First-principles data

Q: What does DFT (PBEsol) give for SiO2 [P6422] (-1.2% biaxial strain in the (11-20) plane)?
A: The calculated Eg (direct) is 5.797 eV.
When unstrained SiO2 (P42/mnm) is measured, the optical gap is 8.75 eV (single crystal, 290 K, optical absorption threshold).

Task: estimate the BLYP result for ordered Mg0.2Zn0.8S [R3m] (at 4 gigapascals).
Answer: calculated Eg (direct) 2.297 eV

Task: estimate the DFT (PBE) result for Pd2AuAgLi2O4 [Pmm2] (+2% (100) biaxial strain, out-of-plane dimension fixed).
Answer: calculated Eg (direct) 0.403 eV

Q: What does DFT (PBE) give for α-Si3N4 [P31c] (-2.25% biaxial strain in the (0001) plane)?
A: The calculated Eg (direct) is 5.131 eV.
In the lab, unstrained Si3N4 (P31c) shows an optical gap of 5.6 eV (powder, diffuse reflectance edge).